{"formula": "orthorhombic Mo2PtRh", "sg": "Cmmm", "xc": "PET-OMat-S (machine-learned potential)", "lowest q = 0 optical phonon frequency ν_opt (minus sign if imaginary) [cm-1]": 84.65}
{"formula": "Y2C electride", "xc": "HISS", "lowest q = 0 optical phonon frequency ν_opt (minus sign if imaginary) [cm-1]": 130.7}
{"formula": "tetragonal Pd7In", "sg": "I4/mmm", "case": "[100] axis strained uniaxially by +1%", "xc": "GFN1-xTB (tight binding)", "lowest q = 0 optical phonon frequency ν_opt (minus sign if imaginary) [cm-1]": 74.17}
{"formula": "tetragonal LaNiBi2", "sg": "P4/nmm", "xc": "SevenNet-l3i5 (machine-learned potential)", "lowest q = 0 optical phonon frequency ν_opt (minus sign if imaginary) [cm-1]": -43.40}
{"formula": "tetragonal ScLa2Y", "sg": "P4/mmm", "xc": "GGA-PBEsol", "lowest q = 0 optical phonon frequency ν_opt (minus sign if imaginary) [cm-1]": -40.12}
{"formula": "monoclinic InCu2Bi", "sg": "Pm", "case": "external pressure of 8 GPa", "xc": "GGA-PBEsol", "lowest q = 0 optical phonon frequency ν_opt (minus sign if imaginary) [cm-1]": 83.03}
{"formula": "tetragonal Al4NP2Sb", "sg": "P-4m2", "case": "(110) biaxial strain, ε∥ = +1.6%, ε⊥ = 0", "xc": "MACE-MPA-0 (machine-learned potential)", "lowest q = 0 optical phonon frequency ν_opt (minus sign if imaginary) [cm-1]": 73.35}
{"formula": "orthorhombic HfGe2", "sg": "Fddd", "case": "keeping the TiGe2 lattice", "xc": "PET-OMat-S (machine-learned potential)", "lowest q = 0 optical phonon frequency ν_opt (minus sign if imaginary) [cm-1]": 113.1}
{"formula": "NaTbO2", "sg": "I41/amd", "case": "-0.5% biaxial strain in the (001) plane", "xc": "GGA-PBEsol", "lowest q = 0 optical phonon frequency ν_opt (minus sign if imaginary) [cm-1]": 73.34}
{"formula": "tetragonal Na2SbO3F", "sg": "I4mm", "xc": "r²SCAN", "lowest q = 0 optical phonon frequency ν_opt (minus sign if imaginary) [cm-1]": 66.45, "mean clamped-ion dielectric constant": 2.821, "n∞ (orientational average)": 1.679, "ne − no": -0.121}
{"formula": "CuHg2AlSe4", "sg": "I-4", "xc": "r²SCAN", "lowest q = 0 optical phonon frequency ν_opt (minus sign if imaginary) [cm-1]": 29.20}
{"formula": "SrAuIn2Ge", "sg": "I4mm", "case": "-0.5% uniaxial strain along [110]", "xc": "PET-OMat-S (machine-learned potential)", "lowest q = 0 optical phonon frequency ν_opt (minus sign if imaginary) [cm-1]": 50.57}
{"formula": "tetragonal Sc2RuCo", "sg": "P4/mmm", "xc": "GGA-PBEsol", "lowest q = 0 optical phonon frequency ν_opt (minus sign if imaginary) [cm-1]": 148.4, "ρph(300 K) in the ab plane [μΩ cm]": 6.324, "phonon-limited electrical resistivity ρc at 300 K [μΩ cm]": 4.866, "electron-phonon coupling strength λ": 0.136, "electron mean free path at 300 K [nm]": 21.16}
{"formula": "orthorhombic MgHgTe2", "sg": "Pmn2_1", "case": "external pressure of 1 GPa", "xc": "PET-OMat-S (machine-learned potential)", "lowest q = 0 optical phonon frequency ν_opt (minus sign if imaginary) [cm-1]": 20.57}
{"formula": "double perovskite Ba2ZnWO6", "case": "(110) biaxial strain, ε = +1.2%", "xc": "GGA-PBEsol", "lowest q = 0 optical phonon frequency ν_opt (minus sign if imaginary) [cm-1]": 96.41}
{"formula": "monoclinic Ca2CdIBr5", "sg": "Cm", "case": "[010] axis strained uniaxially by +1.2%", "xc": "HSE06+D3(BJ)", "lowest q = 0 optical phonon frequency ν_opt (minus sign if imaginary) [cm-1]": 30.54}
{"formula": "orthorhombic Nb3CuAu2Zn6", "sg": "Cmmm", "xc": "HSE", "lowest q = 0 optical phonon frequency ν_opt (minus sign if imaginary) [cm-1]": 52.70}
{"formula": "tetragonal AgCu2AuSn2", "sg": "I4mm", "case": "[110]–[001] shear strain: +5.4%", "xc": "GGA-PBEsol", "lowest q = 0 optical phonon frequency ν_opt (minus sign if imaginary) [cm-1]": 48.44}
{"formula": "trigonal In3TeIS", "sg": "P3m1", "xc": "SevenNet-l3i5 (machine-learned potential)", "lowest q = 0 optical phonon frequency ν_opt (minus sign if imaginary) [cm-1]": 33.43}
{"formula": "rhombohedral TaPdS2", "sg": "R-3m", "xc": "GGA-PBEsol", "lowest q = 0 optical phonon frequency ν_opt (minus sign if imaginary) [cm-1]": 77.38, "ρph(300 K) in the ab plane [μΩ cm]": 30.55, "phonon-limited electrical resistivity ρc at 300 K [μΩ cm]": 95.07, "electron-phonon coupling strength λ": 0.443, "electron mean free path at 300 K [nm]": 5.659}
{"formula": "2H-SiC", "sg": "P6_3mc", "case": "[0001] axis strained by -4.5%, remaining dimensions unchanged", "xc": "GGA-PBEsol", "lowest q = 0 optical phonon frequency ν_opt (minus sign if imaginary) [cm-1]": 250.1, "mean clamped-ion dielectric constant": 7.012, "n∞ (orientational average)": 2.648, "ne − no": 0.035, "measured": "unstrained SiC (2H, P63mc): refractive index = 2.6686 (at 500 nm); unstrained SiC (6-layer polytype, P63mc): size of the birefringence = 0.043 (at 589 nm, Thibault's sodium-light value); unstrained SiC (P63mc): electronic permittivity = 6.84 (along c, long-wavelength limit of Cauchy fit to measured indices)"}
{"formula": "Heusler TiCu2Al", "case": "[110] axis strained uniaxially by +1.5%", "xc": "r²SCAN", "lowest q = 0 optical phonon frequency ν_opt (minus sign if imaginary) [cm-1]": 137.7}
{"formula": "BeHgS2", "sg": "R3m", "xc": "PET-MAD-S 1.6 (machine-learned potential)", "lowest q = 0 optical phonon frequency ν_opt (minus sign if imaginary) [cm-1]": 57.61, "κl,avg (300 K) [W m⁻¹ K⁻¹]": 3.888, "κL perpendicular to c at 300 K [W m⁻¹ K⁻¹]": 4.060, "c-axis κ_lat at 300 K [W m⁻¹ K⁻¹]": 3.545, "mean κ_lat of the monoisotopic crystal at T = 300 K [W m⁻¹ K⁻¹]": 3.911}
{"formula": "tetragonal LaAu2Zn2", "sg": "I4/mmm", "xc": "GGA-PBEsol", "lowest q = 0 optical phonon frequency ν_opt (minus sign if imaginary) [cm-1]": 56.97}